Simulation summary

compound; space group; case; functional; remark; result; measured
CaFe2O4; Cmcm; -2% uniaxial strain along [001]; DFT (PBEsol); doubtful; elastic strain energy 2.501 meV/atom; -
Mg3Zn5S7Se; P3m1; -; PBE+D4; -; calculated Eg 1.7 eV; -
Mo2Se6Te2TiW; Cm; +0.5% biaxial strain in the (100) plane; PBE+D3(BJ); -; volume per atom 21 Å^3/atom; -
CuPt-type In0.5Ga0.5As; -; +0.8% biaxial strain in the (0001) plane; DFT (PBE); -; "cell parameter a 4.257 angstrom; c 20.66 angstrom; ρ 5.138 g/cc; mean nearest-neighbor separation 2.546 angstrom; shortest As nearest-neighbour distance 2.487 angstrom; distance from arsenic to the furthest atom in its first coordination sphere 2.678 angstrom"; -
Al2B2PSb3; P-6m2; -; PBE+D3(BJ); without LO-TO splitting; highest optical phonon frequency at Γ 936 cm^-1; -
AlO8SbSr4; C2/m; -; DFT (r2SCAN); -; formation energy from the elements -2.9 eV per atom; -
Fe3Ni2Pd; C2/m; -; PET-OMat-S (machine-learned potential); -; lowest optical phonon frequency at Γ (imaginary shown as negative) 82.79 cm^-1; -
S2W; -; ultrathin sheet, +1% biaxial strain in its plane; hybrid DFT (HSE06); -; E_vac − E_CBM 4.0 eV; -
ordered BaZr0.5Ti0.5O3; P4/mmm; +1% biaxial strain in the (100) plane; DFT (PBEsol); -; calculated Eg 1.8 eV; unstrained BaZr0.5Ti0.5O3 (alloy, Pm-3m): band gap 3.3 eV (diffuse reflectance)
LiCr3O8; Pnnm; spins ferromagnetic; B3LYP; -; magnetic moment per atom 0.2 μ_B/atom; -
ordered Si1.5Ge0.5C; P3m1; at 15 GPa; GFN1-xTB (tight binding); -; density of electronic states g(E) within roughly 0.4 eV on either side of the Fermi level 0.138 states/eV per atom; -
ordered Hf0.5Zr0.5O2; I4_1/a; +0.5% uniaxial strain along [001]; optB88-vdW; doubtful; directionally averaged hole effective mass (harmonic mean) 1.253 mₑ; -
BaN3Sn; Pm-3m; -; PW91; -; density of electronic states g(E) within roughly 0.2 eV on either side of the Fermi level 1.206 states/eV per atom; -
N5NbTi4; R-3m; -; LAK; -; calculated Eg 0.0 eV; -
MoN2Ti; P-6m2; on the lattice of HfMoN2; WC; -; lowest optical phonon frequency at Γ (imaginary shown as negative) 112.2 cm^-1; -
Ti; Im-3m; -; DFT-LDA; -; "density of electronic states g(E) within roughly 0.2 eV on either side of the Fermi level 2.019 states/eV per atom; average Fermi velocity 3.298 10⁵ m/s"; -